CaPdO3 [P6322, no. 182] / SevenNet-0 (machine-learned potential) / c44 38.47 GPa / ν_H 0.339 / polycrystalline longitudinal sound velocity 5.406 km s⁻¹ / isotropic aggregate V_S 2.671 km s⁻¹ / Debye temperature (elastic) 371.2 K
Ta3W2Mo [P3m1, no. 156] / EAM (force field) / cell volume per atom 16.8 Å^3/atom
AgCu3 [P4/nmm, no. 129], (100) surface, 5.5 Å slab / GGA-PBEsol / WF 4.54 eV
La2Pt5Zn5 [Pmmm], neutral La vacancy (next to 6 Pt and 12 Zn), 24-atom cell / r2SCAN+SOC / electronic DOS in a window of about ±0.4 eV centered on the Fermi energy 0.407 states/eV per atom
Mo10Si5P [C2] / r2SCAN+D3(BJ)-ATM / electronic DOS in a window of about ±0.4 eV centered on the Fermi energy 0.670 states/eV per atom
Hg2SO4 [P2/c] / rev-vdW-DF2 / cell volume per atom 17.0 Å^3/atom [expt.: volume = 16.61 Å³/atom (diffraction)]
Ti6Al2C [Fm-3m], (111) surface, 18.9 Å film / BEEF-vdW (remark: doubtful) / WF 4.44 eV
LaY3Ni14 [R3m] / r²SCAN / mass density 8.077 g cm⁻³ / average nearest-neighbor distance ⟨d_NN⟩ 2.509 angstrom / lattice parameter a 4.907 angstrom / unit-cell parameter c 36.29 angstrom / mean Y–neighbor distance (16 nearest neighbors) 3.019 angstrom / mean La–neighbor distance (16 nearest neighbors) 3.030 angstrom
InSn3Se4 [P4/mmm], (110) surface, 8.9 Å film / GGA-PBEsol / electronic DOS in a window of about ±0.2 eV centered on the Fermi energy 0.249 states/eV per atom
Sc5CNCl7 [Cm, no. 8], intermediate pair / GGA-PBEsol / electronic DOS in a window of about ±0.4 eV centered on the Fermi energy 0.233 states/eV per atom / pair interaction energy E_int (negative values indicate attraction) -0.088 eV
Zr4Ta2SiC4 [C2/m, no. 12] / BEEF-vdW / formation energy per atom -0.59 eV per atom
Mg2Cd3SeTe4 [R3m, no. 160], (11-20) surface, 4.5 Å slab / HSE / IP 6.19 eV
Ni2CuIn [I-4m2, no. 119], (100) surface, 5.6 Å slab / PET-OMat-S (machine-learned potential) / surface energy γ 1.50 J m-2
Sr4SbTe3 [Pm-3m, no. 221] / AM05 / electronic DOS in a window of about ±0.4 eV centered on the Fermi energy 0.518 states/eV per atom
Zn2ZrGe2 [Cmcm, no. 63], (001) surface, 5.7 Å slab / PET-OMAD-S (machine-learned potential) / surface energy γ 1.46 J m-2
NdY3S6 [P21/m, no. 11] / GGA-PBEsol / largest local spin magnetic moment μ_spin 3.051 μ_B
LaPt4Al3 [R-3m, no. 166] / optB88-vdW / electronic DOS in a window of about ±0.4 eV centered on the Fermi energy 0.302 states/eV per atom
Ta2W2SSe7 [P3m1, no. 156], neutral S interstitial, periodic cell with 36 atoms / MS-B86bl / electronic DOS in a window of about ±0.4 eV centered on the Fermi energy 0.366 states/eV per atom
La4RuIr [Cmmm, no. 65], (100) surface, 14.1 Å slab / WC / electronic DOS in a window of about ±0.2 eV centered on the Fermi energy 0.660 states/eV per atom
PtPd5GeSi2 [Amm2, no. 38], (010) surface, 5.6 Å slab / r2SCAN+SOC (remark: doubtful: the k-mesh, or the interpolation on it, may be too coarse) / WF 4.66 eV
CrMo3Fe16Rh4 [P-43m, no. 215] / r²SCAN (remark: doubtful) / electronic DOS in a window of about ±0.4 eV centered on the Fermi energy 0.825 states/eV per atom / near-E_F spin polarization -27.11 % / largest local spin magnetic moment μ_spin 3.183 μ_B / ΔE_mix vs. F-43m CrFe4Rh and F-43m MoFe4Rh -3.290 meV per atom
Pt2PdSi4 [R-3m, no. 166], Ir incorporated on the Pt sublattice, 1-in-8 replacement / r²SCAN / lattice parameter a 3.844 angstrom / unit-cell parameter c 26.01 angstrom / mean distance between the dopant and its 8 nearest neighbours 2.477 angstrom / volumetric strain based on volume per atom -0.405 %
Sr2MoWO6 [C2/m, no. 12] / DFT-LDA / computed VBM–CBM gap 0.00 eV
Cu3Al [Pmmn], Mg substituting for Al, 1 in 8 / MACE-MPA-0 (machine-learned potential) / energy of substitution 0.51 eV